Simulation summary

Q: What does DFT (PBEsol) give for a 2D form of Cl3Mo (+3.6% biaxial strain in its plane)?
A: The largest spin moment on one atom is 0.799 μB, the energy relative to the unstrained cell is 18.04 meV/atom and the mean in-plane stress, positive in tension is 2.244 N/m.

Task: estimate the DFT (PBE) result for double perovskite Sr2NiTeO6 (C2/m).
Answer: largest spin moment on one atom 1.568 μB

Task: estimate the DFT (r2SCAN) result for Cu3V2FeO6 (C2/m).
Answer: largest spin moment on one atom 4.070 μB

Task: estimate the DFT (PBE) result for FeInO3 (R3c) (spins alternating (0001) planes).
Answer: largest spin moment on one atom 3.583 μB

Task: estimate the DFT (PBE) result for Nb2CrB2 (P4/mbm).
Answer: largest spin moment on one atom 0.000 μB

Q: What does PBE+U give for Ba3MnO9Re2 (P63/mmc)?
A: The largest spin moment on one atom is 4.560 μB.

Task: estimate the DFT (r2SCAN) result for CrO6TlZn3 (R3m).
Answer: largest spin moment on one atom 2.930 μB

Q: What does hybrid DFT (HSE06) give for DyO4Ta (P2/c) (remark: not the ground state)?
A: The largest spin moment on one atom is 4.912 μB.

Task: estimate the PBE+U result for AlGd2Mg2Si4 (Cmce).
Answer: largest spin moment on one atom 6.910 μB

Task: estimate the DFT (r2SCAN) result for BaSr2Mn2O7 (I4/mmm).
Answer: largest spin moment on one atom 2.860 μB

Task: estimate the DFT (PBEsol) result for Cl2H4MnO2 (C2/m).
Answer: largest spin moment on one atom 4.111 μB

In the lab, unstrained NaMnO2 (C2/m) shows an ordered moment of 2.92 μB (for Mn, neutron powder diffraction).
Q: What does DFT (r2SCAN) give for NaMnO2 (C2/m) (on the lattice of NaNiO2)?
A: The largest spin moment on one atom is 3.692 μB.

Task: estimate the DFT (r2SCAN) result for CdCr2Se4 spinel (+2% uniaxial strain along [111]).
Answer: largest spin moment on one atom 3.197 μB

Task: estimate the DFT (r2SCAN) result for CoLi2Na3O4 (Pmn21).
Answer: largest spin moment on one atom 2.900 μB

Q: What does DFT (PBE) give for NiMn (P4/mmm) (+1.5% uniaxial strain along [001])?
A: The largest spin moment on one atom is 2.780 μB.

Task: estimate the PBE0 result for FeNaO6Sc2 (R-3) (on the lattice of NaLa2FeO6).
Answer: largest spin moment on one atom 2.740 μB

Q: What does DFT (PBE) give for AlGa3V5 (P63/mcm)?
A: The largest spin moment on one atom is 0.000 μB.

Task: estimate the DFT (r2SCAN) result for F7Mn3Na (Imma).
Answer: largest spin moment on one atom 4.620 μB

Task: estimate the DFT-LDA result for CuGeIn2O6 (P-6m2).
Answer: largest spin moment on one atom 0.591 μB

Task: estimate the hybrid DFT (HSE06) result for a 2D form of Br2Fe (+2% biaxial strain in its plane).
Answer: largest spin moment on one atom 3.627 μB

Task: estimate the DFT (PBE) result for CrNaSiZn3 (C2/m).
Answer: largest spin moment on one atom 3.010 μB

Q: What does PBE+U give for CaLaVO4 (Aem2)?
A: The largest spin moment on one atom is 1.840 μB.

Q: What does r2SCAN+rVV10 give for Bi2FeO6Sc (R3) (+2.25% shear strain between [11-20] and [0001]) (remark: not the ground state)?
A: The largest spin moment on one atom is 3.853 μB.

When unstrained CMnO3 (calcite, R-3c) is measured, the ordered moment is 5 μB (for Mn).
Task: estimate the SCAN result for rhodochrosite (CMnO3) (-1.5% biaxial strain in the (10-10) plane).
Answer: largest spin moment on one atom 4.551 μB

Task: estimate the revTPSS result for O4SiV (I41md).
Answer: largest spin moment on one atom 0.995 μB

Task: estimate the PBE+U result for F2Na2Ni2O3 (C2).
Answer: largest spin moment on one atom 2.050 μB

Q: What does PBE+U give for Na4Cr3FeO8 (C2)?
A: The largest spin moment on one atom is 4.270 μB.

Q: What does DFT (r2SCAN) give for Cs3Mn2F7 (I4/mmm)?
A: The largest spin moment on one atom is 4.610 μB.

Q: What does DFT (PBE) give for Ca4Mn5P5 (Amm2)?
A: The largest spin moment on one atom is 3.490 μB.

Q: What does DFT (PBE) give for Ta3Co20B6 (Fm-3m)?
A: The largest spin moment on one atom is 0.990 μB.

Q: What does DFT (PBE) give for Na2MnCl4 (Pbam) (-3% uniaxial strain along [001])?
A: The largest spin moment on one atom is 4.460 μB, the energy relative to the unstrained cell is 2.713 meV/atom and the uniaxial stress, positive in tension is -1.211 GPa.

Q: What does DFT (r2SCAN) give for CoCs2F6Mg (P4/mmm)?
A: The largest spin moment on one atom is 2.740 μB.